First-principles data

[PBEsol] ilmenite-type MgTiO3: length of lattice vector a = 5.050 angstrom, unit-cell parameter c = 13.85 angstrom [observed: a = 5.056, c = 13.902 Å (geikielite, powder, 298 K, average of database entries)]
[r2SCAN] HfS2 (hafnium sulfide) (I-42d), Al atom occupying a Hf lattice site (AlHf), doped with 10% aluminum: length of lattice vector a = 5.785 angstrom, unit-cell parameter c = 10.58 angstrom, mean dopant-site bond length (CN = 4) = 2.249 angstrom, relative change in volume per atom = -2.633 %
[PBEsol] rutile SnO2 (P42/mnm), Si substituting for Sn, 1 in 8: length of lattice vector a = 4.712 angstrom, unit-cell parameter c = 3.146 angstrom, mean dopant-site bond length (CN = 6) = 1.855 angstrom, relative change in volume per atom = -4.666 %
[PBE] BiSb (bismuth antimonide) (R3m): length of lattice vector a = 4.489 angstrom, unit-cell parameter c = 11.83 angstrom, density = 7.979 g/cm3, mean nearest-neighbour distance = 3.031 angstrom, closest atom–atom distance = 3.031 angstrom [observed: BiSb (R-3m): density = 8.392 g/cm³ (284.15 K, specific gravity of Bi-Sb alloy)]
[PBEsol] SnGeSeTe (R3m): length of lattice vector a = 4.172 angstrom, unit-cell parameter c = 21.28 angstrom
[PBE] PtCoO2 (R-3m): length of lattice vector a = 2.851 angstrom, unit-cell parameter c = 17.89 angstrom [observed: a = 2.82, c = 17.8 Å (delafossite)]
[PBEsol] K3SbSe4 (R3c), Cl atom occupying a Se lattice site (ClSe) (4-fold site), substitution level 1/16: length of lattice vector a = 10.57 angstrom, unit-cell parameter c = 15.48 angstrom, average distance from the dopant site to its nearest neighbor = 3.162 angstrom, relative change in volume per atom = -0.868 %
[PBEsol] monoclinic HfO2, N atom occupying an O lattice site (NO) (4-fold site), doped with 12.5% nitrogen: length of lattice vector a = 5.075 angstrom, unit-cell parameter b = 5.195 angstrom, unit-cell parameter c = 5.269 angstrom, mean dopant-site bond length (CN = 4) = 2.207 angstrom, relative change in volume per atom = 1.193 %
[PBE+D3(BJ)] Sb2AsS2 (C2/m): length of lattice vector a = 10.63 angstrom, unit-cell parameter b = 3.962 angstrom, unit-cell parameter c = 12.12 angstrom
[PBEsol] SnPb3SSe2Te (Pmmm): length of lattice vector a = 4.291 angstrom, unit-cell parameter b = 6.112 angstrom, unit-cell parameter c = 8.600 angstrom
[PBEsol] Zr3CN2 (I4/mmm), Cl atom occupying a N lattice site (ClN), substitution level 1/10: length of lattice vector a = 3.279 angstrom, unit-cell parameter c = 13.96 angstrom, mean dopant-site bond length (CN = 6) = 2.535 angstrom, relative change in volume per atom = 3.121 %
[r2SCAN] KH2N (P21/m): length of lattice vector a = 4.541 angstrom, unit-cell parameter b = 3.748 angstrom, unit-cell parameter c = 6.156 angstrom [observed: a = 4.586, b = 3.904, c = 6.223 Å (on the paper's own axes)]
[r2SCAN] Mg2GaAl3O8 (magnesium gallium aluminum oxide) (P1): length of lattice vector a = 3.100 angstrom, unit-cell parameter b = 5.376 angstrom, unit-cell parameter c = 8.575 angstrom
[r2SCAN] HfTi3NbN5 (hafnium titanium niobium nitride) (Imm2): length of lattice vector a = 3.067 angstrom, unit-cell parameter b = 4.348 angstrom, unit-cell parameter c = 15.35 angstrom, density = 7.868 g/cm3, mean nearest-neighbour distance = 2.145 angstrom, mean Ti–neighbor distance (6 nearest neighbors) = 2.163 angstrom
[PBEsol] Ti8Si7Ge (C2/m): length of lattice vector a = 8.305 angstrom, unit-cell parameter b = 7.242 angstrom, unit-cell parameter c = 8.660 angstrom
[PBE] SrCu2Sb2 (strontium copper antimonide) (Cmme), Pd atom occupying a Cu lattice site (PdCu) (5-fold site), substitution level 1/12: length of lattice vector a = 6.502 angstrom, unit-cell parameter b = 6.510 angstrom, unit-cell parameter c = 10.91 angstrom, mean dopant-site bond length (CN = 5) = 2.724 angstrom, relative change in volume per atom = 0.375 %